Simulation summary

[GFN1-xTB (tight binding)] Ge3C (Cm) (remark: without LO-TO splitting): highest phonon wavenumber at q = 0 (without LO–TO splitting) = 851 cm^-1
[DFT (LDA)] KLi2BN2 (I4/mmm), +0.5% (110) biaxial strain: ε_⊥ (normal to the (110) plane) = -0.157 %
[MACE-MPA-0 (machine-learned potential)] Cd2SnGeO6 (R3): Hill-averaged shear modulus G_H = 43.37 GPa, Hill Young's modulus E_H = 117.4 GPa, elastic constant C11 = 252.7 GPa, elastic constant C12 = 123.2 GPa, elastic constant C13 = 75.48 GPa, elastic constant C33 = 179.3 GPa
[DFT-PBEsol] MgB2SnO6 (R-3): formation energy = -2.40 eV atom⁻¹
[DFT-r2SCAN] lutetium chromite (Pnma): magnetic moment = 0.00 μB/atom
[DFT-PBE] IrNiCu (P3m1): formation energy = 0.06 eV atom⁻¹
[DFT-PBEsol] AlBNSb (Pmm2), keeping the AlBNAs lattice: density of states N(E) averaged over approximately E_F ± 0.2 eV = 0.199 states/eV per atom, average Fermi velocity = 7.999 10⁵ m/s
[DFT-PBE] CdZn2S3 (I-4m2): theoretical VBM–CBM gap = 1.53 eV
[LDA+U] W2TiVO8 (Immm), -1.2% (001) biaxial strain (remark: not the ground state): density of states N(E) averaged over approximately E_F ± 0.4 eV = 0.257 states/eV per atom, spin polarization P close to the Fermi level = 0.77 %, highest spin moment of any atom = 1.886 Bohr magnetons
[DFT-PBE] ZnV2O4 (I4_1/amd), +1.2% [110] uniaxial strain: average volume per atom = 10.7 A^3/atom [lab value: unstrained ZnV2O4 (Fd-3m): volume = 10.62 Å³/atom (diffraction)]
[DFT-PBE] Al2BAs3 (P3m1): theoretical direct band gap = 0.449 eV
[PBE+D3(BJ)] Al8Te2Se5S (Pm), +1.5% [100] uniaxial strain: hole effective mass m_h* harmonically averaged over directions = 0.409 m0, strain energy = 1.358 meV per atom, uniaxial stress (tension positive) = 1.156 GPa
[DFT-PBE] antifluorite dilithium selenide, +1% (110) biaxial strain (remark: without LO-TO splitting): highest phonon wavenumber at q = 0 (without LO–TO splitting) = 335 cm^-1
[rVV10] Ca4SeTe3 (P-4m2) (remark: doubtful: it includes the strain energy of another functional's geometry): formation energy = -1.49 eV atom⁻¹
[PBE+D3(BJ)] AgAsBr4 (C2/m): conduction-band effective mass = 0.56 m0
[AM05] SnGeP2 (I-42d): formation energy = 0.16 eV atom⁻¹
[MACE-MPA-0 (machine-learned potential)] NbMo2CN2 (P3m1), +3% [0001]/[11-20] shear strain: strain energy = 2.699 meV per atom, tangential stress = 2.725 GPa
[DFT (LDA)] Fe3CoPtNi (P3m1), -2.25% (0001) biaxial strain: average volume per atom = 10.9 A^3/atom
[CHGNet 0.3.0 (machine-learned potential)] Pb3Ti3WO12 (R3): minimum optical phonon frequency ω_min at the Γ point (imaginary modes negative) = 39.98 cm^-1
[DFT-PBEsol] anatase-type ZrO2 (I41/amd), on the lattice of SnO2: average nearest-neighbor distance = 2.057 Å, mean distance d_avg of the 6 nearest atoms from the Zr site = 2.075 Å
[PBE+D3(BJ)] Sn3SSe5 (R3), -0.75% biaxial strain in the (0001) plane: conduction-band effective mass = 0.30 m0
[RPBE] rock-salt lead monoselenide (Fm-3m): average volume per atom = 31.0 A^3/atom [lab value: volume = 28.71 Å³/atom (diffraction)]
[DFT-PBEsol] HfZrGe2O8 (I-4): average volume per atom = 10.3 A^3/atom
[DFT-PBEsol] InGaAl2P4 (R3m), -3% biaxial (0001) strain at constant perpendicular cell length: theoretical direct band gap = 1.516 eV